Calculated properties

| compound | symmetry | case | method | remark | result | expt. |
|---|---|---|---|---|---|---|
| Ti₄SnSb | P-3m1 | superlattice period 2 + 2 | r²SCAN | - | density of states within about 0.4 eV of the Fermi level 0.966 states/eV per atom | - |
| CaMnO₂ | Pmmn | superlattice period 4 + 4 | rigid-ion Morse (force field) | not the ground state | volume 12.3 Å³ per atom | - |
| Ta₆AgAu | P4/mmm | superlattice period 1 + 1 | BEEF-vdW | - | volume 18.3 Å³ per atom | - |
| Cs₂BiSbTe₄ | Pm | superlattice period 1 + 1 | HSE06 | - | volume 40.2 Å³ per atom | - |
| CuScS2 | I-42d | - | HSE06 | - | onset of strong absorption (10 per μm) 3.178 eV; reflectance at 589 nm 20.18 %; refractive index at 589 nm 2.631; extinction coefficient at 589 nm 0.000; refractive index at 193 nm 2.223; extinction coefficient at 193 nm 1.278 | - |
| In₂Al₂PNSb₂ | P-4m2 | superlattice period 2 + 2 | PBEsol | - | volume 23.6 Å³ per atom | - |
| Mn₂SSe₂ | - | 2D form, two monolayers in the same orientation, selenium above sulfur | rVV10 | - | density of states within about 0.2 eV of the Fermi level 0.509 states/eV per atom; spin polarisation near the Fermi level 25.58 %; largest spin moment on one atom 3.713 μB; binding energy of the two layers 0.464 J/m² | - |
| full-Heusler MnCo₂Al | - | - | RPA@PBEsol | doubtful: it includes the strain energy of another functional's geometry | energy of formation -0.29 eV per atom | MnCo2Al (alloy, Pm-3m): formation enthalpy = -110.4 kJ/mol (298 K, high-temperature direct synthesis calorimetry) |
| SnBiSe₃ | P2₁/m | - | r2SCAN+rVV10 | - | mean distance from Se to its 6 nearest neighbours 3.147 Å | - |
| BaLa2Fe | R3m | - | HISS | - | calculated band gap 0.00 eV | - |
| NbN | P-62m | - | r²SCAN | - | density of states within about 0.4 eV of the Fermi level 0.155 states/eV per atom | - |
| CsSnClBr₂ | Amm2 | - | r²SCAN | - | mean electron mass 0.09 electron masses | - |
| ZnCdTi2O6 | R3 | 1 + 1 superlattice | PBEsol | - | hole mass (harmonic mean over directions) 1.731 m_e | - |
| Sr₂MgZnN | P4/mmm | - | HSE06 | - | calculated band gap 0.00 eV | - |
| 4H-GeC | P63mc | - | HSE06+BSE | - | refractive index at 589 nm with excitons 2.921 | - |
| CsKTl₂Pb₂ | P4mm | - | r²SCAN | - | density 6.879 g/cm³; mean distance to the nearest neighbour 3.382 Å; lattice constant a 5.117 Å; lattice constant c 9.175 Å; mean distance from Tl to its 4 nearest neighbours 3.189 Å | - |